Simulation summary

[HSE06] BeCu2GeS4 [I-4], under biaxial strain of -1.5% in the (001) plane, other dimensions fixed: average distance from each atom to its closest neighbor = 2.155 Å, distance from beryllium to the closest atom in its first coordination shell = 2.090 Å, largest Be–ligand distance in the first coordination shell = 2.090 Å
[HSE06] Cu4Ge2TeSSe4 [Cm], biaxially strained by -3% in the (010) plane: V/N = 21.4 A^3/atom
[MACE-MPA-0 (machine-learned potential)] Mg2ScPd9 [R-3m]: V/N = 17.5 A^3/atom
[r2SCAN+rVV10] KAsHf2O6 [Amm2] (remark: doubtful: it includes the strain energy of another functional's geometry): ΔEf = -2.89 eV atom⁻¹
[r2SCAN] CaSi4O4 [I4_1/amd] (remark: doubtful: two programs disagree under PBEsol): ΔEf = -1.30 eV atom⁻¹
[CAM-B3LYP] C31H19N3 [Cc], biaxially strained by -1% in the (001) plane: computed energy band gap = 6.00 eV
[HSE06] Mg2Ga2Sn3 [P-1]: density of electronic states g(E) within roughly 0.2 eV on either side of the Fermi level = 0.334 states/eV per atom
[r2SCAN+D3(BJ)] C4H4O2 [P21], at 1.5 GPa: V/N = 8.8 A^3/atom [lab value: C4H4O2 (P21) at ambient pressure: volume 10.73 Å³/atom (262 K, diffraction)]
[PBEsol] ScNbMnFe [P-43m]: ΔEf = -0.11 eV atom⁻¹
[PBEsol+U] Li2BaCrO4 [I-42m], parallel spins: V/N = 12.7 A^3/atom
[MS1] monoclinic Y2O3 [C2/m], at 20 GPa (remark: doubtful): electron effective mass m* = 1.35 m_e
[MACE-MPA-0 (machine-learned potential)] LaYTi2O6 [P4/mmm]: bulk modulus B = 210 GPa
[r2SCAN] Mg2Sb2O7 [P-1] (remark: doubtful): V/N = 12.3 A^3/atom
[HSE06] HgTl2PbBr4 [C2/m]: computed smallest valence-to-conduction band gap at the same k-point = 2.930 eV, harmonic mean of the directional hole effective masses = 0.495 m_e
[MN12-SX] AgCu [P4/mmm], uniaxial strain ∥ [100]: -1%: computed energy band gap = 0.00 eV
[HSE06] Tl4SeS [R-3m]: computed energy band gap = 0.00 eV